Simulation summary

We ran r²SCAN+rVV10 on SnNbS2 (space group P63/mmc) and found that its net moment is 0.00 μB/atom.

When thorium diantimonide (space group P4/nmm, #129) is calculated with PBEsol, the phonon-limited resistivity at 300 K is 18.6 μΩ cm.

When Ge2O3Te (space group Ima2) is calculated with r2SCAN, the volume is 22.3 Å³/atom.

We ran r2SCAN on HfTi₃CN₃ (space group Pm-3m, #221) and found that its calculated band gap is 0.00 eV.

When tantalum monophosphide (space group I4₁md, #109) is calculated with r2SCAN, the density is 11.19 g/cm³, the energy above competing phases is -189 meV/atom, the cohesive energy is 6.70 eV/atom and the states at Fermi level is 0.04 per eV per atom. In experiments on it, the density is 10.9 g/cm³ (NbAs type).

We ran PBE on CsTlTe (space group P6₃mc, #186) and found that its volume is 48.0 Å³/atom.

We ran r²SCAN+rVV10 on pyrite-type palladium diarsenide and found that its volume is 18.1 Å³/atom. As measured, it has a volume of 17.87 Å³/atom (diffraction).

When LiPd₂H₂ (space group I4/mmm, #139) is calculated with r2SCAN, the volume is 9.7 Å³/atom.

We ran r2SCAN on Ra₂YPaO₆ (space group Fm-3m, #225) (remark: or more) and found that its mean electron mass is 50.00 m_e.

When trilithium hexafluorogallate (space group R3, #146) is calculated with PBEsol, the electronic permittivity is 2.17, the lowest optical vibration at Γ is 150 cm⁻¹, the highest vibration at Γ, with the longitudinal shift is 609 cm⁻¹ and the mean frequency of the polar vibrations is 243 cm⁻¹.

When dysprosium oxide chloride (space group R-3m, #166) is calculated with r²SCAN+rVV10, the energy of formation is -3.54 eV/atom. Measurements on DyOCl (P4/nmm) find a formation enthalpy of -986.2 kJ/mol, or -3.407 eV/atom (powder, average of published experimental values).

When Li₂BAsO₄ (space group Cc, #9) is calculated with r2SCAN, the energy of formation is -2.11 eV/atom.

We ran Boltzmann equation in r²SCAN on cubic perovskite CsCaF3 (space group Pm-3m) (temperature: 300) and found that its mean lattice thermal conductivity in r2SCAN at 300 K is 2.91 W/(m K).

When calciotantite (CaTa₄O₁₁) is calculated with r2SCAN, the net moment is 0.00 μB/atom.

We ran r2SCAN on AcGaGeO₅ (space group Pbam, #55) and found that its density-of-states mass of the electrons is 0.31 mₑ, its electron mass in the lightest direction is 0.30 mₑ, its electron mass in the heaviest direction is 0.33 mₑ, its electrons' distance to the next band at their edge is 2.26 eV, its density-of-states mass of the holes is 1.76 mₑ and its hole mass in the lightest direction is 0.98 mₑ.

We ran HSE06 on Li₂TeCl₆ (space group P-31m, #162) and found that its calculated least direct gap is 3.49 eV.

We ran r2SCAN on LuIr₃B₂ (space group P6/mmm, #191) and found that its width of the hyperbolic range of photon energy is 0.00 eV, its chroma C* is 9, its lightness L* is 79, its redness a* is -2, its yellowness b* is 8 and its least plasma energy over polarisations is 3.27 eV.

We ran r²SCAN+rVV10 on barium hexaselenodiphosphate(IV) (space group P2₁/c, #14) and found that its change of the mean refractive index with pressure is 56.84 10⁻³ per GPa, its largest stress-optic coefficient is 39.63 per TPa, its largest acousto-optic figure of merit for longitudinal sound is 152.6 10⁻¹⁵ s³/kg and its largest Brillouin figure n⁷p²/ρv is 2418.5 10⁻⁹ m² s/kg.

When Zn(ClO₂)₂ (space group P-1, #2) is calculated with r2SCAN, the energy of formation is -0.26 eV/atom.

When silver tetraiodobismuthate (space group Imma, #74) is calculated with HSE06, the calculated least direct gap is 2.14 eV. Experimentally, AgBiI4 (alloy, Fd-3m) has a smallest direct gap of 1.8 eV (film, UV-vis absorption).

We ran r²SCAN+rVV10 on ZnIBr₂Cl (space group C2/c, #15) and found that its calculated least direct gap is 1.77 eV.

When Nb₂W (space group I4/mmm, #139) is calculated with anisotropic Eliashberg theory in PBEsol, the superconducting temperature by anisotropic Eliashberg theory is 2.2 K.

We ran r2SCAN on sodium aluminium hydride (space group Cmc2₁, #36) and found that its density is 1.46 g/cm³, its energy above competing phases is 19 meV/atom and its cohesive energy is 2.52 eV/atom. As measured, NaAlH4 (tetragonal, I41/a) has a density of 1.28 g/cm³.

When Cs₂RbBiO₄ (space group Pmmn, #59) is calculated with r²SCAN+rVV10, the density is 5.14 g/cm³ and the cohesive energy is 3.46 eV/atom.

We ran r2SCAN on LiRaH₃ (space group Pm-3m, #221) and found that its density is 5.63 g/cm³, its energy above competing phases is -52 meV/atom and its cohesive energy is 2.57 eV/atom.

When sodium aluminum tetrafluoride (space group Cmc2₁, #36) is calculated with r²SCAN+rVV10, the energy of formation is -3.64 eV/atom.

When Ba₂IrH₄ (space group I4/mmm, #139) is calculated with r2SCAN, the calculated band gap is 0.00 eV.

We ran r2SCAN on YSbO₄ (space group P2/c, #13) and found that its mean electron mass is 0.50 m_e.

When YBiH₂ (space group P6₃/mmc, #194) is calculated with r2SCAN, the energy of formation is -0.54 eV/atom.

We ran r²SCAN+rVV10 on Sb₂AsS₂ (space group C2/m, #12) and found that its energy of formation is -0.22 eV/atom.

When HgAl2S4 (space group I-4) is calculated with the Wannier-Mott model (on r²SCAN's masses and permittivity), the radius of the exciton by the Wannier-Mott model is 14.9 Å and the binding energy of the exciton by the Wannier-Mott model is 0.090 eV.

When schiavinatoite (NbBO₄) is calculated with HSE06, the calculated least direct gap is 4.32 eV.